Computed values

HSE06 gives Pb2ZrTiO6 (PZT 50/50) in R3m, rhombohedral (+1.6% biaxial strain in the (0001) plane) a theoretical lowest direct band-gap energy E_dir of 4.177 eV.
PBEsol predicts that PbRuBa2O6 in P4/mmm, tetragonal (+2.4% uniaxial strain along [100]) (remark: doubtful) has a density of states within about 0.2 eV of the Fermi energy of 0.177 states/eV per atom and a spin polarization near the Fermi level of -24.22 %.
Stillinger-Weber (force field) predicts that Cd7SeSTe5 in Cm, monoclinic (remark: without LO-TO splitting) has an ω_max(Γ) of 341 cm⁻¹.
PBEsol gives HfZrO4 (HZO) in P-4m2, tetragonal (+1.5% biaxial strain in the (001) plane) a frequency of the lowest Γ-point optical mode (negative values denote imaginary frequencies) of 53.79 cm⁻¹ and an average high-frequency dielectric constant of 5.386.
PBEsol predicts that TiNb in Pm-3m, cubic has a volume of 16.7 Å3/atom.
GFN1-xTB (tight binding) predicts that Ti3HfO8 in Cm, monoclinic (+1.2% biaxial strain in the (010) plane) (remark: doubtful) has a conduction-band effective mass of 2.86 m_0.
r2SCAN+D4 gives BiSbS3 in C2, monoclinic (+2% biaxial strain in the (001) plane) a hole effective mass (harmonic mean over directions) of 0.914 m_0, an E(ε) − E(0) of 2.248 meV/atom and a mean in-plane stress (negative in compression) of 0.671 GPa.
r2SCAN+D3(BJ) predicts that PCl3 in P63 (remark: doubtful) has a volume of 28.9 Å3/atom.
r²SCAN predicts that Ge8S3Se5 in C2/m, monoclinic (at 0.5 GPa) has a unit cell dimension a of 13.51 Å, a b-axis lattice constant of 7.798 Å, a cell parameter along the c axis of 6.761 Å, a theoretical density of 5.301 g cm⁻³, an average distance from each atom to its closest neighbor of 2.735 Å and a shortest Ge–neighbor distance in the first coordination shell of 2.712 Å.
PBE predicts that NbAlCa2S6 in R3, rhombohedral has a ΔEf of -1.36 eV/atom.
PBEsol gives SnSi3 in Fmm2, orthorhombic (+5.4% shear strain between [100] and [001]) an average distance from each atom to its closest neighbor of 2.410 Å, a shortest Sn–neighbor distance in the first coordination shell of 2.531 Å and a first-shell Sn bond distance (max.) of 2.620 Å.
PBEsol predicts that Mg2SSe in R-3m, rhombohedral (+2.4% biaxial strain in the (11-20) plane) has a frequency of the lowest Γ-point optical mode (negative values denote imaginary frequencies) of 115.4 cm⁻¹.
PBEsol gives In5NaS8 in F-43m, cubic a conduction-band effective mass of 0.09 m_0.
PBEsol gives Mn4MgO8 in R-3m, rhombohedral (spins ferromagnetic) a density of states within about 0.4 eV of the Fermi energy of 0.383 states/eV per atom, a spin polarization near the Fermi level of -91.63 % and a largest local spin magnetic moment μ_spin of 2.147 Bohr magnetons.
PBE predicts that Rb4SnO4 in P-1 has a theoretical bandgap energy of 2.18 eV.
When BiSBr (Pnma) is measured, a = 8.155, b = 4.064, c = 9.86 Å (powder X-ray diffraction, on the paper's own axes) and the density is 6.83 g/cm³ (298 K, X-ray). PBE+D3(BJ) gives demicheleite-(Br) (bismuth sulfobromide) a unit cell dimension a of 8.154 Å, a b-axis lattice constant of 4.054 Å, a cell parameter along the c axis of 9.731 Å, a theoretical density of 6.628 g cm⁻³, an average distance from each atom to its closest neighbor of 2.769 Å and a shortest Bi–neighbor distance in the first coordination shell of 2.630 Å.